formula, space group, case, theory, result, observed
Ta5WN3, Cm, -, DFT (PBE), volume 13 Å³/atom, -
ordered Sn0.5Ge0.5O, P4mm, -, DFT-LDA, electron effective mass 0.28 m_e, -
AlB3N2P2, Imm2, -, PBE+D3(BJ), formation energy -0.2 eV/atom, -
Pb2Se2VO8Cl, P21, -, DFT-LDA, electron effective mass 2.02 m_e, -
TaNbCN, Pm, -, r2SCAN meta-GGA, lattice constant a 5.705 Å; lattice constant b 3.262 Å; lattice constant c 5.852 Å; density 9.146 g/cm³; mean distance to the nearest neighbour 2.034 Å; β of the conventional cell 90.77 °, -
Ti2Sn3S10, C2/m, +2.25% uniaxial strain parallel to [010], PBE+D3(BJ), "energy relative to the unstrained cell 3.877 meV/atom; uniaxial stress, positive in tension 2.653 GPa", -
MnHg2Pb2, Fmmm, -, MACE-MPA-0 (machine-learned potential), formation energy 0.2 eV/atom, -
HfPbSi4N8, Pm, -, HSE06 hybrid DFT, calculated smallest direct gap 2.256 eV, -
BaFe2HfO6, R3, (10-10) plane strained biaxially by -2%, DFT (PBE), lattice constant c 14.27 Å; density 7.028 g/cm³; mean distance to the nearest neighbour 2.025 Å; shortest distance from O to its first shell of neighbours 1.917 Å; longest distance from O to its first shell of neighbours 2.305 Å; strain normal to the (10-10) plane 1.484 %, -
ZrTa2W3C6, Cm, +0.8% uniaxial strain along [010], DFT (PBE), "density of states within about 0.4 eV of the Fermi level 0.376 states/eV per atom; energy relative to the unstrained cell 0.837 meV/atom; uniaxial stress, positive in tension 3.298 GPa", -
hcp Cu, P63/mmc, -, GFN1-xTB (tight binding), volume 14 Å³/atom, Cu (Fm-3m): volume = 11.58 Å³/atom (diffraction)
LiTi3Se6, P-3m1, -, SCAN, density of states within about 0.2 eV of the Fermi level 0.391 states/eV per atom, -
Co3PdPt2, P3m1, -, r2SCAN meta-GGA, magnetic moment 1.1 μB/atom, -
YBa2Cu3O7, Pmmm, +1% biaxial strain in the (001) plane, DFT (PBEsol), "density of states within about 0.4 eV of the Fermi level 0.332 states/eV per atom; energy relative to the unstrained cell 2.449 meV/atom; mean in-plane stress, positive in tension 2.985 GPa", -
SrAgBi, P6_3/mmc, +1.12% [11-20]/[0001] shear strain, DFT (PBE), energy relative to the unstrained cell 0.213 meV/atom; shear stress 0.196 GPa, -
Sn2Si4C5Ge, Pm, -0.5% uniaxial strain parallel to [100], DFT (PBE), "density of states within about 0.4 eV of the Fermi level 0.085 states/eV per atom; energy relative to the unstrained cell 0.292 meV/atom; uniaxial stress, positive in tension -1.311 GPa", -
2D layered cesium antimony iodide, -, "+2.4% equibiaxial strain in (0001), other strain components zero", DFT-LDA, calculated band gap 1.6 eV, "unstrained Cs3Sb2I9 (layered perovskite, P-3m1): band gap = 2.05 eV"
La2TiGaS6, Fm-3m, -, DFT (PBEsol), volume 20 Å³/atom, -
ordered PdGe0.125Si0.875, Pm, -, DFT (PBE), mean distance from the Pd site to its 10 nearest neighbours 2.698 Å, -
TiMoCo6, P4/mmm, -, DFT (PBE), density of states within about 0.2 eV of the Fermi level 0.977 states/eV per atom, -
ordered Zr0.5Hf0.5O2, P2_1/m, pressure: 6 GPa, r2SCAN meta-GGA, volume 11 Å³/atom, -
BaCaZr2O6, Pmm2, -, rigid-ion Morse (force field), volume 14 Å³/atom, -
zircon-type scandium orthophosphate, I4_1/amd, -, HSE06 hybrid DFT, calculated smallest direct gap 7.065 eV, -
Sr2PtO2S2, Imm2, -, MACE-MPA-0 (machine-learned potential), formation energy -1.5 eV/atom, -